DFT results

Calculations on Al$_3$GaAs$_2$PSb in Cm with PET-OMat-S (machine-learned potential) yield a bulk modulus of 63 GPa.
Calculations on Hg$_3$BeS$_4$ in I-42m with MACE-MPA-0 (machine-learned potential) (remark: without LO-TO splitting) yield a highest optical phonon frequency at Γ of 450 cm-1.
With HSE06, we obtain for NbV3O10 in P1 a volume per atom of 18.9 A^3/atom.
With r2SCAN+SOC, we obtain for Cd$_4$RbP$_2$As in P4/mmm (on the lattice of RbMg4P2As) a calculated E$_g$^dir of 0.671 eV.
Calculations on Mg$_6$SSe$_2$Te$_3$ in Pm (-2.4% biaxial strain in the (100) plane) with PBEsol yield an ε$_s$ of 7.7.
Calculations on Nb$_2$Se in P4/nmm with rev-vdW-DF2 yield a frequency of the lowest Γ-point optical mode (negative values denote imaginary frequencies) of 51.81 cm-1.
With r²SCAN, we obtain for ZnIn$_3$ in Pm-3m a theoretical density of 7.307 g/cm³, an average distance from each atom to its closest neighbor of 3.205 Å, a lattice parameter a of 4.533 Å and a ⟨d⟩ from the Zn site to its 12 NNs of 3.205 Å.
With CHGNet 0.3.0 (machine-learned potential), we obtain for Zn$_2$Pt$_2$IrNiTa$_2$ in C222 (+0.8% biaxial strain in the (001) plane) a volume per atom of 15.2 A^3/atom.
With PET-OMAD-S+D3(BJ) (machine-learned potential), we obtain for BiTeCl (bismuth tellurochloride) in P6$_3$mc a heat of formation of -0.61 eV/atom. As measured, it has a formation enthalpy of -165 kJ/mol (give or take 0.023, at 298 K, from vapour pressures).
With HSE06, we obtain for MnSr$_2$O$_4$ in I4/mmm (remark: not the ground state) a calculated energy gap of 1.19 eV.
With PBEsol, we obtain for Al$_2$BP$_2$As in I-4m2 (+2% uniaxial strain along [100]) (remark: without LO-TO splitting) a highest optical phonon frequency at Γ of 622 cm-1.
Calculations on Cu3ZnGa2 in P4/mmm with N12 yield a heat of formation of -0.12 eV/atom.